- K$_{2}$NaNb$_{3}$O$_{9}$ in No. 156: rSCAN (remark: doubtful: it includes the strain energy of another functional's geometry) formation energy from the elements -2.68 eV per atom
- Sc$_{2}$Ge$_{2}$Se$_{5}$ in No. 164: rev-vdW-DF2 formation energy from the elements -1.03 eV per atom
- ScIrSb in No. 189: PET-MAD-S 1.6 (machine-learned potential) formation energy from the elements -0.82 eV per atom
- SnV$_{3}$Ge$_{4}$ in No. 215: DFT (r2SCAN) formation energy from the elements 0.68 eV per atom
- SnS2 in P42/mnm: DFT-LDA formation energy from the elements -0.35 eV per atom; vs experimental value: SnS2 (P-3m1): formation enthalpy -153.6 kJ/mol (298 K)
- HfSi$_{2}$N$_{4}$ in No. 11: DFT (PBEsol) formation energy from the elements -1.22 eV per atom
- Mn$_{3}$CoB$_{4}$ in No. 6: DFT (PBE) (remark: doubtful: it includes the strain energy of another functional's geometry) formation energy from the elements -0.42 eV per atom
- GeSc$_{2}$Se$_{2}$Te$_{2}$ in No. 119: DFT (PBE) formation energy from the elements -0.97 eV per atom
- Co$_{3}$PdNi$_{2}$ in No. 156: revPBE formation energy from the elements 0.07 eV per atom
- Sr$_{3}$HfPb$_{2}$O$_{9}$ in No. 65: SevenNet-0 (machine-learned potential) formation energy from the elements -2.23 eV per atom
- ordered AlP$_{0.5}$As$_{0.5}$ in No. 8: DFT (r2SCAN) formation energy from the elements -0.68 eV per atom
- α-ZnP2 in P43212: DFT (PBE) (remark: doubtful: it includes the strain energy of another functional's geometry) formation energy from the elements -0.29 eV per atom; vs experimental value: formation enthalpy -101.7 kJ/mol (tetragonal, 298 K)
- MnFePd$_{6}$ in No. 123: DFT (PBE) formation energy from the elements -0.17 eV per atom
- CsGeClI$_{2}$ in No. 47: DFT (PBE) formation energy from the elements -1.06 eV per atom
- LaIrPb3 in I4mm: DFT (PBE) formation energy from the elements -0.20 eV per atom
- Bi2Te3-type In$_{2}$Te$_{3}$: PBE+D3(BJ) formation energy from the elements -0.25 eV per atom; vs experimental value: In2Te3 (F-43m): formation enthalpy -45.8 kcal/mol, or -0.397 eV/atom (298 K)
- BiTeI in No. 14: PBE+D3(BJ) formation energy from the elements -0.44 eV per atom; vs experimental value: BiTeI (P3m1): formation enthalpy -82.58 kJ/mol (298 K, EMF data of Aliev and Babanly 2008)
- orthorhombic WNb2ReS8 in Pmm2, No. 25: MACE-MPA-0 (machine-learned potential) (remark: doubtful: it includes the strain energy of another functional's geometry) formation energy from the elements -0.83 eV per atom
- GeSi$_{5}$ in No. 156: DFT (r2SCAN) formation energy from the elements 0.01 eV per atom
- Ti$_{2}$Ni$_{2}$AlP in No. 160: DFT (PBEsol) (remark: doubtful: it includes the strain energy of another functional's geometry) formation energy from the elements -0.70 eV per atom
- Fe$_{5}$Pt$_{2}$Ni$_{3}$ in No. 123: DFT (r2SCAN) (remark: doubtful: it includes the strain energy of another functional's geometry) formation energy from the elements -0.15 eV per atom
- tetragonal TlInTe2 in I4/mcm: PET-OMAD-S (machine-learned potential) formation energy from the elements -0.33 eV per atom
- ordered Mg$_{0.5}$Hg$_{0.5}$Te$_{5}$ in No. 12: DFT (PBEsol) formation energy from the elements -0.03 eV per atom
- LiAgB$_{2}$Si$_{2}$ in No. 164: PET-OMAD-S (machine-learned potential) formation energy from the elements 0.15 eV per atom
- cubic GeTe in Fm-3m: DFT (r2SCAN) formation energy from the elements 0.00 eV per atom; vs experimental value: GeTe (R3m): formation enthalpy -33.5 kJ/mol
- HgBr in I4/mmm: rev-vdW-DF2 formation energy from the elements -0.56 eV per atom; vs experimental value: formation enthalpy -206.9 kJ/mol for Hg2Br2, or -0.5361 eV/atom (compiled standard thermodynamic table)
- ZnIn$_{2}$Se$_{4}$ in No. 82: PBE+D4 formation energy from the elements -0.58 eV per atom
- Ag$_{3}$Cu$_{3}$Al$_{2}$ in No. 25: DFT (PBEsol) (remark: doubtful: it includes the strain energy of another functional's geometry) formation energy from the elements -0.07 eV per atom
- spinel-type Fe$_{2}$AlO$_{4}$: DFT (PBEsol) formation energy from the elements -1.82 eV per atom
- MgZnGeSiO$_{6}$ in No. 146: DFT (PBE) formation energy from the elements -2.13 eV per atom
- NbMoN$_{2}$ in No. 166: optB88-vdW formation energy from the elements -0.91 eV per atom
- ordered Si$_{0.5}$Sn$_{0.5}$ in No. 216: PW91 formation energy from the elements 0.15 eV per atom